According to BEEF-vdW, Heusler Co2MnSn has a formation enthalpy of -0.12 eV per atom. Experimentally, it has a formation enthalpy of -62.5 kJ/mol (give or take 0.029, at 298 K, by direct synthesis calorimetry).

According to DFT-HSE06, CsCl-type YIr has a cell volume per atom of 19.8 A^3/atom. Measurements on YIr (Pm-3m) find a volume of 19.65 Å³/atom (diffraction).

At the vdW-DF3-opt2 level, orthorhombic NaOsO3 [Pnma] shows a unit-cell parameter a of 5.385 Å, a unit-cell parameter b of 7.563 Å and a cell parameter along the c axis of 5.316 Å. As measured, it has a = 5.338, b = 5.383, c = 7.582 Å (orthorhombic perovskite, single crystal, Pbnm setting, single-crystal XRD, on the paper's own axes).

According to DFT-r2SCAN, α-Ta2C [P-3m1] has a cohesive energy (Ec) of 8.49 eV per atom. As measured, Ta2C (hexagonal) has a cohesive energy of 8.58 eV per atom (atomization energy from thermochemical data at 298 K).

At the optB86b-vdW level, TmPO4 [I41/amd] shows a cell volume per atom of 11.6 A^3/atom. Measurements on TmPO4 (I41/amd) find a volume of 11.62 Å³/atom (diffraction).

At the r²SCAN0 level, Ba4Ga4SnSe12 [P-421c] shows a calculated direct band gap of 3.46 eV. As measured, Ba4Ga4SnSe12 (P-421c) has a band gap of 2.16 eV (tetragonal).

At the PET-OMat, harmonic, on a structure that the potential relaxed and DFT didn't level, scheelite-type CaMoO4 [I4_1/a] (remark: without LO-TO splitting) shows a highest phonon wavenumber at q = 0 (without LO–TO splitting) of 811 1/cm. Experimentally, it has a highest zone-centre phonon of 879 cm⁻¹ (spontaneous Raman).

According to rev-vdW-DF2, face-centered cubic Pb has a single-crystal elastic constant C33 of 51.1 GPa, a single-crystal elastic constant C44 of 18.8 GPa and a single-crystal elastic constant C66 of 18.8 GPa. In the lab, it shows a C44 of 14.8 GPa (single crystal, 298 K).